At the the study of doping limits (r²SCAN+rVV10, against HSE06's band edges) level, monoclinic Ga₄SnSe₇ [Pc] shows a n-type doping limit below the conduction-band bottom of 0.57 eV, a p-type doping limit above the valence-band top of 0.49 eV and a higher doping limit of 0.57 eV.
At the rev-vdW-DF2 level, trigonal PoS₂ [P-3m1] shows a magnetic moment of 0.00 μB per atom.
At the r2SCAN level, orthorhombic K₂W₂O₇ [Cmce] shows a volume of 17.3 Å³ per atom. Measurements on K2W2O7 (P21/c) find a volume of 14.36 Å³/atom (diffraction).
According to r²SCANh, triclinic Lu₁₁CuTa₄O₂₈ [P1] has a density of 9.56 g/cm³.
At the r²SCAN+rVV10 level, rhombohedral In₂SbSe₂ [R-3m] shows a formation energy of -0.51 eV per atom.
At the r2SCAN level, Mg4Be6O(PO4)6 [P23] shows a magnetic moment of 0.00 μB per atom.
At the r²SCAN+U+rVV10 level, rhombohedral Cr₁₁O₁₅Cl₃ [R-3] shows a formation energy of -2.18 eV per atom.
According to r2SCAN, anti-ThCr2Si2-type Gd₂BiO₂ has a magnetic moment of 0.00 μB per atom.
According to r²SCAN+rVV10, the (321) surface of A15 Nb3Ge [Pm-3n] has a surface energy of 2.37 J/m².
According to r²SCAN+rVV10, the (130) surface of Ca2Sc2O5 [Cmcm] has a surface energy of 1.24 J/m².
At the r2SCAN level, cubic FeNiSn [F-43m] shows a shear modulus of 51 GPa and a Young's modulus of 135 GPa.
At the PBEsol level, a neutral O-site vacancy (VO) in monoclinic RbTh₂(AsO₄)₃ [C2/c] shows a change of the net moment by a vacancy of 0.00 μB.
According to r2SCAN, orthorhombic HfTi₂N₃ [Immm] has a calculated band gap of 0.00 eV.
At the r²SCANh level, PbCu15Zn8GaSn7S32 [P1] shows a volume of 20.1 Å³ per atom.
At the r2SCAN level, a (13-3)-oriented monoclinic Ca₂PaN₃ surface [C2/c] shows an ionization energy of 3.29 eV.
At the r2SCAN level, monoclinic CaNi₃Zn₈ [C2] shows a bulk modulus of 103 GPa.
At the r2SCAN level, the (11-20) surface of Pd3Ag3Zn2Al4 [P-3m1] shows a work function of 4.75 eV.
At the r²SCAN+rVV10 level, tetragonal HgSc₂SnS₆ [I4₁/amd] shows a shear modulus of 22 GPa and a Young's modulus of 59 GPa.
At the HSE06 level, trigonal LiY₈Cu₃P₄O₈ [P-3m1] shows a calculated band gap with spin-orbit coupling of 1.22 eV.
According to DD-r²SCANH with spin-orbit coupling, Lu2CdSe4 [Fd-3m] has a calculated band gap of 1.75 eV.
At the r2SCAN level, H in an interstitial position (Hᵢ) in orthorhombic La₂PdGa [Amm2] shows a binding energy of one added H atom of 0.91 eV, a volume that one added H atom takes up of -0.3 Å³ and a change of the cell's net moment with one H atom added of 0.00 μB.
According to r²SCAN+rVV10, a (100)-oriented orthorhombic TaS₂ surface [Ama2] has a surface energy of 0.16 J/m².
According to r2SCAN, a (112)-oriented tetragonal NiB surface [P4₂/nmc] (no spin) has a work function of 5.27 eV.
At the r2SCAN level, orthorhombic In₂TiNb₁₂O₃₃ [Cmmm] shows a magnetic moment of 0.00 μB per atom.
At the PET-MAD corrected by r²SCAN, by classical dynamics level, orthorhombic CuPS [Pnma] (remark: an upper limit) shows a log tracer diffusion coefficient of Cu (or its upper limit) at 600 K in the perfect crystal of -8.37 log₁₀ of cm²/s.
According to r2SCAN, trigonal Cu₃In₂ [P-3m1] has a density of 8.40 g/cm³, an energy above competing phases of 45 meV/atom, a cohesive energy of 3.30 eV/atom and a states at Fermi level of 0.23 per eV per atom.
At the HSE06 level, tetragonal ordered Hg₀.₇₅Zn₀.₂₅Se [I-42m] shows a calculated band gap of 0.35 eV.
At the r2SCAN level, tetragonal Al₂TeO₆ [P4₂/mnm] shows a shear modulus of 147 GPa and a Young's modulus of 362 GPa.
According to r2SCAN, a neutral C vacancy in Cr3SnC6SbTe2 [P21/m] has a change of the net moment by a vacancy of 1.79 μB.
According to r2SCAN, FeGe2 [I4/mcm] has a density of 7.77 g/cm³, an energy above competing phases of 127 meV/atom, a cohesive energy of 4.04 eV/atom and a states at Fermi level of 0.15 per eV per atom. Measurements on it find a density of 7.7 g/cm³ (tetragonal).
At the r²SCAN+U level, monoclinic Ti₅O₆ [Cc] shows a shear modulus of 89 GPa and a Young's modulus of 225 GPa.
According to r²SCAN+rVV10, tetragonal Na₂Li₂Ru₇Ga₂Al₆ [I4/mmm] has a formation energy of -0.49 eV per atom.